DFT-PBEsol gives the (1 1 0) surface of TiTaGe₂Si₂ [F222] (8.5 Å film) a D(E) averaged from about 0.2 eV below to about 0.2 eV above E_F of 0.620 states/eV per atom.
SevenNet-l3i5 (machine-learned potential) gives Mg₂TiGeO₆ [R3] a polycrystalline shear wave velocity of 4.323 km s⁻¹ and a θ_D from elastic constants of 659.5 K.
PBE+D3(BJ) predicts that MoReS3Te [P3m1] has a unit-cell edge length a of 3.175 Å and a cell parameter along the c axis of 12.70 Å.
Tersoff (force field) gives the (101̄0) surface of wurtzite zinc oxide (8.4 Å film) a surface energy per unit area of 0.59 J m-2.
r2SCAN+SOC gives Cu2TeSe [P-6m2] (remark: doubtful: it includes the strain energy of another functional's geometry) an E_form of -0.02 eV per atom.
SevenNet-l3i5 (machine-learned potential) predicts that the Mo-Al compound MoAl₂ [Cmmm] has an arithmetic mean of the Voigt and Reuss shear moduli of 42.86 GPa, an E_VRH of 116.6 GPa, a Poisson's ratio from the Hill-averaged bulk and shear moduli of 0.360, a polycrystalline P-wave velocity of 6.001 km s⁻¹, a polycrystalline shear wave velocity of 2.806 km s⁻¹ and a θ_D from elastic constants of 379.3 K.
PBE+D3(BJ) gives Cl substituting for Se (site 2 of 2) in Ti2VS4Se2 [P3m1] (1 in 8) a D(E) averaged from about 0.4 eV below to about 0.4 eV above E_F of 0.416 states/eV per atom, a spin polarisation near the Fermi level of 26.78 %, a M_tot per cell of 4.114 μB and a largest local spin magnetic moment μ_spin of 0.990 μB.
r2SCAN+D3(BJ) predicts that a neutral hafnium vacancy (next to 3 Se and 3 Te) in Hf₂SSe₂Te [P3m1] (24-atom cell) has an average outward breathing displacement of the defect's nearest neighbours of 0.105 Å and a max. displacement of host atoms of 0.425 Å.
r2SCAN+D3(BJ) gives Hf₃SSe₅ [Cm] a calculated maximum gap around the Fermi energy of 0.870 eV and a calculated energy gap between occupied and unoccupied states of 0.870 eV.
DFT-r2SCAN predicts that a niobium atom occupying a hafnium lattice site in B1 hafnium nitride (1 in 27) has a unit-cell edge length a of 4.522 Å, an average nearest-neighbor distance at the 6-coordinate dopant site of 2.315 Å and a per-atom volume change ΔV/V_0 of -0.168 %.
DFT-PBE predicts that Pb4SnSeTe3S [Imm2] (remark: doubtful: the cell and its end members may not have kept one structure) has a formation energy referenced to the Imm2 phases of Pb₄SnSeTe₄ and Pb₄SnSeS₄ of 20.13 meV/atom.
vdW-DF-cx gives a (112̄0) slab of HfSiC₂ (about 10 Å thick (on the ordered crystal's own axes), with V for the outermost Hf) an ionization energy of 4.26 eV.
DFT (LDA) predicts that Zn2SiGeP4 [I-4] has a calculated E_gap of 1.09 eV.
Experimentally, Zr3GeO8 (I-42m) has a volume of 10.91 Å³/atom (diffraction). DFT-r2SCAN predicts that Zr₃GeO₈ [I4̄2m] has a volume of 11.0 Å³/atom.
DFT (LDA) predicts that indium on a lattice site in fcc gold (12.5% In) (remark: doubtful: the k-mesh, or the interpolation on it, may be too coarse) has a D(E) averaged from about 0.4 eV below to about 0.4 eV above E_F of 0.297 states/eV per atom.
rev-vdW-DF2 gives a neutral tungsten-on-molybdenum antisite in tungsten molybdenum telluride WMoTe₄ [P6̄m2] (24-atom cell) an average outward breathing displacement of the defect's nearest neighbours of 0.003 Å and a max. displacement of host atoms of 0.004 Å.